{"formula": "zirconium vanadium tungsten carbide (ZrVWC2)", "sg": "R3m, No. 160", "xc": "GGA-PBE", "volume [Å³ per atom]": 12.3}
{"formula": "aluminium arsenide", "case": "under 1 GPa", "xc": "GGA-PBEsol", "volume [Å³ per atom]": 22.6, "experiment": "AlAs (F-43m) at ambient pressure: volume = 22.67 Å³/atom (diffraction)"}
{"formula": "hcp zinc metal", "sg": "P63/mmc, No. 194", "xc": "PET-OMAD-S (machine-learned potential)", "volume [Å³ per atom]": 14.2, "experiment": "volume = 15.21 Å³/atom (diffraction)"}
{"formula": "B2NAs", "sg": "P-4m2", "xc": "GGA-PBEsol", "volume [Å³ per atom]": 9.5}
{"formula": "Li-Cu-Pb compound Li2CuPb", "sg": "F-43m, No. 216", "xc": "r²SCAN", "volume [Å³ per atom]": 16.4}
{"formula": "yttrium nickel borocarbide", "sg": "I4/mmm, No. 139", "case": "(001) in-plane biaxial strain of -1%", "xc": "GGA-PBE", "volume [Å³ per atom]": 10.8}
{"formula": "wurtzite ZnS", "sg": "P63mc", "case": "+1% biaxial strain in the (0001) plane", "xc": "Stillinger-Weber (force field)", "volume [Å³ per atom]": 19.9, "experiment": "unstrained ZnS (P63mc): volume = 19.81 Å³/atom (diffraction)"}
{"formula": "Ag-Li compound AgLi", "sg": "I41/amd, No. 141", "xc": "r²SCAN", "volume [Å³ per atom]": 16.0, "experiment": "AgLi (Pm-3m): volume = 15.90 Å³/atom (diffraction)"}